Calculations on La2CdSi [Amm2] with PBE yield a unit cell dimension a of 4.363 Å, a b lattice parameter of 4.521 Å, a cell length c of 11.68 Å, a density of 6.031 g/cm³ and an average distance from each atom to its closest neighbor of 2.988 Å.
Calculations on Ti2GeSi3 [C222] (+0.75% uniaxial strain along [001]) with r²SCAN yield a unit cell dimension a of 4.833 Å, a b lattice parameter of 8.333 Å, a cell length c of 8.654 Å, a density of 4.814 g/cm³, an average distance from each atom to its closest neighbor of 2.546 Å and a shortest center-to-vertex distance in the Ti coordination polyhedron of 2.558 Å.
Calculations on CsP4F13 [I-4] (-1.5% uniaxial strain along [001]) with PBE yield a unit cell dimension a of 9.993 Å, a cell length c of 6.785 Å, a density of 2.469 g/cm³, an average distance from each atom to its closest neighbor of 1.756 Å, a shortest center-to-vertex distance in the P coordination polyhedron of 1.610 Å and a first-shell P bond distance (max.) of 1.647 Å.
With PBEsol, we obtain for Co1 La1 O6 Sb2 [R3] (external pressure of 7.5 GPa) a unit cell dimension a of 5.658 Å, a cell length c of 13.58 Å, a density of 7.110 g/cm³, an average distance from each atom to its closest neighbor of 2.123 Å and an average of the 6 shortest interatomic distances from the Co site of 2.102 Å.
Calculations on Cu1 Ni1 Se2 [P3m1] ((0001)-plane biaxial strain: +1%) with r²SCAN yield a unit cell dimension a of 3.845 Å, a cell length c of 17.41 Å, a density of 6.264 g/cm³, an average distance from each atom to its closest neighbor of 2.341 Å, a shortest center-to-vertex distance in the Ni coordination polyhedron of 2.319 Å and a first-shell Ni bond distance (max.) of 2.646 Å.
Calculations on FeB-type MnB [Pnma] with PBEsol yield a unit cell dimension a of 5.380 Å, a b lattice parameter of 2.971 Å, a cell length c of 4.077 Å, a density of 6.703 g/cm³ and an average distance from each atom to its closest neighbor of 1.974 Å. Experimentally, it has a = 5.58, b = 2.98, c = 4.15 Å (room-temperature XRD, on the paper's own axes) and a density of 6.45 g/cm³ (FeB type, directly measured, not X-ray, direct density measurement).
With PBEsol, we obtain for cinnabar HgTe [P3121] (external pressure of 4 GPa) a unit cell dimension a of 4.327 Å, a cell length c of 9.970 Å, a density of 10.11 g/cm³, an average distance from each atom to its closest neighbor of 2.739 Å, a shortest center-to-vertex distance in the Hg coordination polyhedron of 2.739 Å and a first-shell Hg bond distance (max.) of 2.991 Å. When HgTe (zincblende, F-43m) at ambient pressure is measured, the density is 8.2 g/cm³.
With PBEsol, we obtain for Mo1 Si6 W2 [C222] a unit cell dimension a of 4.579 Å, a b lattice parameter of 7.941 Å, a cell length c of 6.598 Å, a density of 8.751 g/cm³, an average distance from each atom to its closest neighbor of 2.558 Å and a shortest center-to-vertex distance in the Mo coordination polyhedron of 2.565 Å.